Computed values

SnGe in P3m1, -0.75% biaxial strain in the (11-20) plane by MACE-MPA-0+D3(BJ) (machine-learned potential) (remark: without LO-TO splitting) => highest phonon wavenumber at q = 0 (without LO–TO splitting) 229 1/cm
Al2CuNiPt2Ti2 in P-4m2, P = 2.5 GPa by PET-OMat-S (machine-learned potential) (remark: without LO-TO splitting) => highest phonon wavenumber at q = 0 (without LO–TO splitting) 325 1/cm
MnTa5 in P4/mmm by HSEsol (remark: without LO-TO splitting) => highest phonon wavenumber at q = 0 (without LO–TO splitting) 274 1/cm
SnCu2Y in Fm-3m by PET-MAD-S 1.6 (machine-learned potential) (remark: without LO-TO splitting) => highest phonon wavenumber at q = 0 (without LO–TO splitting) 183 1/cm
Al3YSc4N8 in R3m by r²SCAN (remark: without LO-TO splitting) => highest phonon wavenumber at q = 0 (without LO–TO splitting) 735 1/cm
ordered NbGe0.25Sn0.75 in P-43m by PET-OMat-S (machine-learned potential) (remark: without LO-TO splitting) => highest phonon wavenumber at q = 0 (without LO–TO splitting) 259 1/cm
Rb2TiCl4Br2 in I4/mmm, +1.6% biaxial strain in the (001) plane by r²SCAN (remark: without LO-TO splitting) => highest phonon wavenumber at q = 0 (without LO–TO splitting) 328 1/cm
InAg2Zr in F-43m by PBEsol (remark: without LO-TO splitting) => highest phonon wavenumber at q = 0 (without LO–TO splitting) 185 1/cm
Sr2CaSe3 in P-3m1 by PET-OMAD-S (machine-learned potential) (remark: without LO-TO splitting) => highest phonon wavenumber at q = 0 (without LO–TO splitting) 227 1/cm
ordered Ga0.75Al0.25As0.25Sb0.75 in Pmm2, under biaxial strain of +2.4% in the (100) plane by r²SCAN (remark: without LO-TO splitting) => highest phonon wavenumber at q = 0 (without LO–TO splitting) 322 1/cm
TiHfSi in I4/mmm by r²SCAN (remark: without LO-TO splitting) => highest phonon wavenumber at q = 0 (without LO–TO splitting) 351 1/cm
Pd5MgAs in P4/mmm by HSE06 (remark: without LO-TO splitting) => highest phonon wavenumber at q = 0 (without LO–TO splitting) 243 1/cm
Sb2S2Se in R-3m, -2.25% (0001) biaxial strain, out-of-plane dimension fixed by rVV10 (remark: without LO-TO splitting) => highest phonon wavenumber at q = 0 (without LO–TO splitting) 275 1/cm
ordered Mg0.5Hg0.5Te in Pmn21 by r²SCAN (remark: without LO-TO splitting) => highest phonon wavenumber at q = 0 (without LO–TO splitting) 263 1/cm
SrYSi4 in I-4m2, on the lattice of SrYAl4 by HSE06 (remark: without LO-TO splitting) => highest phonon wavenumber at q = 0 (without LO–TO splitting) 398 1/cm
Al5Rh4Ir in P4/m by MACE-MPA-0 (machine-learned potential) (remark: without LO-TO splitting) => highest phonon wavenumber at q = 0 (without LO–TO splitting) 351 1/cm
cubic tin dioxide in Pa-3, shear strain of +0.75% between the [110] and [001] directions by HSE06 (remark: without LO-TO splitting) => highest phonon wavenumber at q = 0 (without LO–TO splitting) 670 1/cm; vs experiment: unstrained SnO2 (rutile (cassiterite), P42/mnm): highest zone-centre phonon = 773 cm⁻¹ (Raman)
ordered HgSe0.25Te0.75 in Amm2 by r²SCAN (remark: without LO-TO splitting) => highest phonon wavenumber at q = 0 (without LO–TO splitting) 149 1/cm
titanium triselenide in P21/m, shear strain of +2.4% between the [010] and [100] directions by rVV10 (remark: without LO-TO splitting) => highest phonon wavenumber at q = 0 (without LO–TO splitting) 308 1/cm
OsThH6 in R-3m, P = 4 GPa by r²SCAN (remark: without LO-TO splitting) => highest phonon wavenumber at q = 0 (without LO–TO splitting) 2143 1/cm
ordered Cu2HgSi0.5Ge0.5S4 in Pm, -0.5% [100] uniaxial strain by HSE06 (remark: without LO-TO splitting) => highest phonon wavenumber at q = 0 (without LO–TO splitting) 517 1/cm
CuLaAg2 in F-43m by PBEsol (remark: without LO-TO splitting) => highest phonon wavenumber at q = 0 (without LO–TO splitting) 145 1/cm
CoZr2Ge in P21/m by HSE06 (remark: without LO-TO splitting) => highest phonon wavenumber at q = 0 (without LO–TO splitting) 240 1/cm
CuV5 in Cmmm by PET-MAD-S 1.6 (machine-learned potential) (remark: without LO-TO splitting) => highest phonon wavenumber at q = 0 (without LO–TO splitting) 276 1/cm